Calculated properties

We ran DFT-PBEsol on Hf substituting for Ti (site 1 of 2) in Ti4MoC5 (R-3m) (1 in 16) and found that its substitution energy is 0.28 eV.
When a Pt dopant on a Pd site in hexagonal VPd₃ (P6₃/mmc) (sublattice concentration 1/18) is calculated with DFT-r2SCAN, the density of states within about 0.4 eV of the Fermi energy is 0.742 states/eV per atom, the spin polarisation near the Fermi level is 52.30 %, the total magnetization of the cell is 7.494 μB and the maximum spin magnetic moment on a single atom is 1.403 μB.
We ran DFT-HSE06 on monoclinic Cu₂SnS₃ and found that its calculated energy gap is 0.57 eV.
When NP-LaPdSn is calculated with DFT-r2SCAN, the crystallographic density Dx is 8.198 g/cm³, the mean distance to the closest neighbouring atom is 2.897 Å, the unit-cell edge length a is 7.704 Å, the b-axis lattice constant is 4.782 Å, the c lattice constant is 8.006 Å and the mean nearest-neighbour (NN) distance of tin for a coordination number of 4 is 2.813 Å. Experiment gives it a = 7.638, b = 4.735, c = 7.994 Å (single crystal, single-crystal X-ray diffraction, on the paper's own axes).
We ran DFT-PBEsol on rhombohedral WSiC₂ (R3m) and found that its formation energy from the elements is 0.30 eV/atom.
We ran PET-OMat-S (machine-learned potential) on SrCa2Zn8Ga (R-3m) and found that its K0 is 47 GPa.
We ran HISS+SOC on a (100)-oriented surface of tetragonal CaGa₂SiN₄ (I4̄2m) (9.8 Å thick film) (remark: doubtful: it includes the strain energy of another functional's geometry) and found that its γ_surf is 2.49 J/m^2.
When a Sn dopant on an In site in hexagonal Sc₁₀In₃Te₃ (P6̄2m) (sublattice concentration 1/6) is calculated with DFT (LDA) (remark: doubtful: it includes the strain energy of another functional's geometry), the substitution energy is -0.68 eV.
We ran DFT (LDA) on Pd2Au5Ag2 (C2/m) and found that its density of states within about 0.4 eV of the Fermi energy is 0.326 states/eV per atom.
When monoclinic AgSeO₃ (P2₁/m) is calculated with r²SCAN+D3(BJ), the formation energy from the elements is -0.47 eV/atom.
When a (100)-oriented surface of tetragonal NiZrGeAs (P4/nmm) (3.7 Å thick film) is calculated with DFT-HSE06, the work function is 4.16 eV.
When a (101̄0) surface slab of Sc₂InN (around 14 Å in thickness, indices relative to the ordered structure's axes, outermost In exchanged for Al) is calculated with DFT-r2SCAN, the density of states within about 0.2 eV of the Fermi energy is 0.620 states/eV per atom.
We ran DFT-PBEsol on the neutral H interstitial in monoclinic Mn₃Fe₄Co (C2/m) (32-atom simulation cell) and found that its density of states within about 0.4 eV of the Fermi energy is 1.182 states/eV per atom, its spin polarisation near the Fermi level is 33.31 %, its total magnetization of the cell is 54.47 μB and its maximum spin magnetic moment on a single atom is 2.374 μB.
When a neutral Ge interstitial in Sn2Ge13Si (Cm) (32-atom cell) is calculated with DFT-r2SCAN, the density of states within about 0.4 eV of the Fermi energy is 0.119 states/eV per atom.
We ran SG4 on a neutral Ga-on-Al antisite in tetragonal Ga₄AlAs₅ (I4̄m2) (relative to the pure elements, supercell of 50 atoms) (remark: doubtful: it includes the strain energy of another functional's geometry) and found that its E_form is 0.15 eV.
We ran r²SCAN+SOC on MgTaIrZn (F-43m) and found that its calculated occupied-unoccupied gap is 0.103 eV.
When a Li dopant on a Pb site in alpha-PbO₂ (sublattice concentration 1/8) is calculated with DFT-PBEsol, the substitution energy is 3.78 eV.
When a (110)-oriented surface of tetragonal ScHfN₂ (P4/mmm) (11.2 Å thick film) is calculated with optB86b-vdW (remark: doubtful: it includes the strain energy of another functional's geometry), the γ_surf is 1.86 J/m^2.
We ran DFT-r2SCAN on a (110)-oriented surface of tetragonal ZrTi₂Fe₃ (P4/mmm) (4.2 Å thick film) (remark: doubtful) and found that its work function is 3.84 eV.
When orthorhombic Cd₆Sn₂S₄Te₃Se (Fmm2) is calculated with DFT-r2SCAN, the density of states within about 0.4 eV of the Fermi energy is 0.130 states/eV per atom.
We ran DFT-PBEsol on a neutral Li interstitial in TlFeF6 (R-3) (32-atom cell, from the pure elements) and found that its E_form is -3.68 eV.
We ran DFT-HSE06 on a (0001)-oriented surface of hexagonal Mg₃YSc₃ (P6₃/m) (7.8 Å thick film) (remark: doubtful: it includes the strain energy of another functional's geometry) and found that its γ_surf is 1.07 J/m^2.
When the (11-20) surface of In3AlN3P (P3m1) (3.5 Å film) is calculated with DFT-PBEsol, the IP is 5.40 eV.
When the neutral N interstitial in hexagonal Ni₃InSn₅ (P6/mmm) (27-atom simulation cell) is calculated with DFT-r2SCAN, the displacement d_max of the most displaced host atom is 0.404 Å.